With GGA-PBEsol, we obtain for InAl2As2Sb (Imm2, #44) a frequency of the highest optical mode at Γ in the computed cell of 347.8 1/cm.
Calculations on bismuth antimonate (I41/a, #88) with r²SCAN+D3(BJ) yield a conduction-band effective mass of 0.73 mₑ.
Calculations on Mg3ZnO4 (Pmmm) (-2.4% biaxial strain in the (001) plane) with rigid-ion Morse (force field) yield a volume per atom of 9.1 Å³/atom.
Measurements on CdS (P63mc) find a Poisson's ratio of 0.364 (isotropic average of measured elastic constants) and a Debye temperature of 219 K. Measurements on CdS (hexagonal, point group 6mm, P63mc) find a transverse speed of sound of 1800 m/s (single crystal, shear mode). Measurements on CdS (wurtzite, P63mc) find a longitudinal speed of sound of 4.24 km/s. With r²SCAN, we obtain for zinc-blende cadmium sulphide (F-43m, #216) a VRH Poisson's ratio of 0.373, a vL (polycrystal) of 4.210 km/s, a S-wave velocity of the polycrystalline material of 1.893 km/s and a ΘD (elastic) of 216.1 K.
Calculations on AlSbSiSe (P3m1, #156) with rev-vdW-DF2 yield a volume per atom of 27.3 Å³/atom.
With DFT-LDA, we obtain for InNiSb (F-43m, #216) a volume per atom of 19.1 Å³/atom.
Calculations on Mo2Si (P-31m, #162) with HSE yield a computed bandgap energy of 0.00 eV.
Calculations on LaScSe2 (R-3m) (on the lattice of YScSe2) with r²SCAN yield a computed bandgap energy of 0.00 eV.
With HSE, we obtain for KMg4Sb3 (P4/mmm, #123) a computed lowest direct bandgap of 1.625 eV, a directionally averaged hole effective mass (harmonic mean) of 0.468 mₑ, a single-crystal elastic constant C11 of 63.98 GPa, a single-crystal elastic constant C12 of 8.50 GPa, a single-crystal elastic constant C13 of 8.16 GPa and a single-crystal elastic constant C33 of 34.79 GPa.
Calculations on Cd4SSeTe2 (I-42m, #121) with GGA-PBEsol yield a volume per atom of 30.1 Å³/atom.
Calculations on CdRuNiPb (F-43m, #216) with r²SCAN-L yield a volume per atom of 16.9 Å³/atom.
Calculations on CaTeF6 (C2/m, #12) with HSE yield a lowest ω_opt(Γ) (< 0 if imaginary) of 21.66 1/cm.
Calculations on LaScC (Pmmn) with GGA-PBEsol yield a volume per atom of 22.2 Å³/atom.
Calculations on Ge2BiSbSe5 (R3m, #160) with DFT-LDA yield a volume per atom of 24.6 Å³/atom.
Calculations on BeAg2GeTe3Se (P1) (+1.5% biaxial strain in the (001) plane) with PET-OMAD-S (machine-learned potential) (remark: without LO-TO splitting) yield a top zone-centre optical mode of 464 1/cm.
With PBEsol+SOC, we obtain for HfV2S3Se3 (P3m1, #156) a net magnetic moment μ of 0.23 μB/atom.
With SevenNet-0 (machine-learned potential), we obtain for YZnSn2 (P4/nmm, #129) (remark: without LO-TO splitting) a top zone-centre optical mode of 143 1/cm.
Calculations on Sr3Ca5As4 (C2, #5) ([010]–[001] shear strain: +2.25%) with MACE-MPA-0+D3(BJ) (machine-learned potential) yield a lowest ω_opt(Γ) (< 0 if imaginary) of 45.25 1/cm.
With GGA-PBEsol, we obtain for gadolinium pyrosilicate (C2/m, #12) (+1.5% biaxial (100) strain at constant perpendicular cell length) an average nearest-neighbour interatomic distance of 1.765 Å, a d_min(O–first shell) of 1.642 Å and a longest center-to-vertex distance in the O coordination polyhedron of 1.649 Å.
Calculations on RuMo3C2N2 (P-3m1) with DFT-LDA (remark: doubtful: it includes the strain energy of another functional's geometry) yield a formation enthalpy of -0.50 eV atom⁻¹.
Calculations on Mg6SnS8 (Fm-3m, #225) with PET-MAD-S 1.6 (machine-learned potential) yield a formation enthalpy of -1.48 eV atom⁻¹.
Calculations on Ga8Sb7P (F-43m, #216) with r²SCAN+D3(BJ)-ATM yield a mixing enthalpy with respect to F-43m GaP and F-43m GaSb of 33.77 meV atom⁻¹.
With r²SCAN, we obtain for Ca2SnSe3 (P-3m1) a conduction-band effective mass of 0.27 mₑ.
With PBEsol+DMFT, we obtain for Sc2RuNi (P4/mmm) (at 5 GPa) a largest persistent d-electron local moment in the paramagnet of 0.052 Bohr magnetons, a highest instantaneous on-site magnetic moment of the d electrons of 1.421 Bohr magnetons and a quasiparticle mass enhancement of 1.083.